Simulation summary

DD-r²SCANH with spin-orbit coupling gives RbTlSe (P21/m) a calculated band gap of 2.4 eV.

HSE06 hybrid DFT predicts that RhCaH₇ (Cm) has a calculated band gap of 3.9 eV.

HSE06 hybrid DFT gives WVKO₆ (Cc) a calculated band gap of 3.8 eV.

HSE06 hybrid DFT predicts that cinnabar (HgS) (P3221) has a calculated band gap of 2.2 eV. When it is measured, the band gap is 2.1 eV (red form).

HSE06 hybrid DFT gives ThNF (R-3m) a calculated band gap of 3.3 eV. When it is measured, the band gap is 3.0 eV (approximate experimental value).

r²SCAN+rVV10 gives Sr₄Ge₄SeS₇ (P2₁) a calculated band gap of 1.9 eV.

r²SCAN+rVV10 gives Na2BeSe2 (Ibam) a calculated band gap of 3.5 eV.

HSE06 hybrid DFT gives SnCs₂Ge₃O₉ (P6₃/m) a calculated band gap of 4.8 eV.

DD-r²SCANH with spin-orbit coupling predicts that sulvanite copper niobium selenide has a calculated band gap of 2.3 eV. Experiment gives Cu3NbSe4 (P-43m) a band gap of 2.14 eV (powder, optical absorption).

HSE06 hybrid DFT predicts that half-Heusler BiNiSc has a calculated band gap of 0.3 eV.

HSE06 hybrid DFT gives Cu2ZnGeSe4 (I-4) a calculated band gap of 1.1 eV. In experiments on it, the band gap is 1.38 eV (powder, diffuse reflectance).

r²SCAN+rVV10 predicts that TmAg2AsS4 (P2) (remark: 4f levels left out) has a calculated band gap of 0.9 eV.

r²SCAN+rVV10 predicts that SrLiN (P-6m2) has a calculated band gap of 1.1 eV.

GW (G0W0 from r²SCAN) gives MgCa₄Si₂N₆ (C2/m) (start: r²SCAN) a calculated band gap of 4.0 eV.

DD-r²SCANH with spin-orbit coupling gives Mg₂CaSb₂ (P-3m1) a calculated band gap of 1.4 eV.

optB86b-vdW predicts that WI₂F₆ (C2/m) has a calculated band gap of 0.0 eV.